Computed values

Q: What does r²SCAN give for Sr6TaO8 (Fm-3m, no. 225)?
A: The modulus of rigidity is 51 GPa and the Young's modulus (Y) is 128 GPa.

Q: What does r²SCAN give for GdNiRh (Imma)?
A: The modulus of rigidity is 47 GPa and the Young's modulus (Y) is 128 GPa.

Task: estimate the r²SCAN result for Mg3Ga2Se6 (R3, no. 146).
Answer: modulus of rigidity 17 GPa and Young's modulus (Y) 45 GPa

Task: estimate the r²SCAN+D4 result for TiSeS (P2_1/m, no. 11).
Answer: modulus of rigidity 23 GPa and Young's modulus (Y) 57 GPa

Task: estimate the r²SCAN+rVV10 result for Mg2Pt3In (Cmmm, no. 65).
Answer: modulus of rigidity 74 GPa and Young's modulus (Y) 191 GPa

Task: estimate the r²SCAN+U result for Lu24Cu7TiO48 (P1, no. 1).
Answer: modulus of rigidity 73 GPa and Young's modulus (Y) 189 GPa

Task: estimate the r²SCAN result for Au6InAl2 (C2/c, no. 15).
Answer: modulus of rigidity 22 GPa and Young's modulus (Y) 61 GPa

Task: estimate the r²SCAN+D4 result for Ge4Se9 (Pca21).
Answer: modulus of rigidity 9 GPa and Young's modulus (Y) 22 GPa

Task: estimate the r²SCAN+U result for LiTiVO4 (Imma, no. 74).
Answer: modulus of rigidity 72 GPa and Young's modulus (Y) 183 GPa

Q: What does r²SCAN give for LuZnGaO4 (C2/m, no. 12)?
A: The modulus of rigidity is 66 GPa and the Young's modulus (Y) is 175 GPa.

Task: estimate the r²SCAN result for CrB2 (R-3m, no. 166).
Answer: modulus of rigidity 251 GPa and Young's modulus (Y) 582 GPa
In the lab, CrB2 (P6/mmm) shows a shear modulus of 175 GPa (single crystal, 300 K, rectangular parallelepiped resonance) and a Young's modulus of 540 GPa.

Task: estimate the r²SCAN result for Sm2RhGe3 (P6/mmm, no. 191).
Answer: modulus of rigidity 57 GPa and Young's modulus (Y) 143 GPa